Formula	Space group	Case	Theory	Remark	K<sub>0</sub> [GPa]	lab value
As<sub>2</sub>CdLaLi	Pmmm, #47	-	GGA-PBEsol	-	65	-
hexagonal cadmium telluride	-	initially wurtzite	MACE-MPA-0 (machine-learned potential)	-	33	CdTe (zincblende, F-43m): bulk modulus = 42 GPa (powder, high-pressure XRD)
Al<sub>2</sub>LuO<sub>6</sub>Y	P4/mmm, #123	-	GGA-PBEsol	-	219	-
SnGe	P63/mmc	-	GGA-PBE	-	48	-
NaZnSn	P63/mmc	-	SevenNet-0 (machine-learned potential)	doubtful: it relaxed to a cell whose proportions differ from the given one's by over 8%	29	-
CrMoN<sub>2</sub>	R-3m, #166	-	SevenNet-l3i5 (machine-learned potential)	not the ground state; doubtful: it relaxed to a cell whose proportions differ from the given one's by over 8%	342	-
Hg<sub>5</sub>S<sub>4</sub>Se	R3m, #160	-	Stillinger-Weber (force field)	-	65	-
W	Im-3m	-	optB86b-vdW	-	322	bulk modulus = 323.2 GPa (300 K)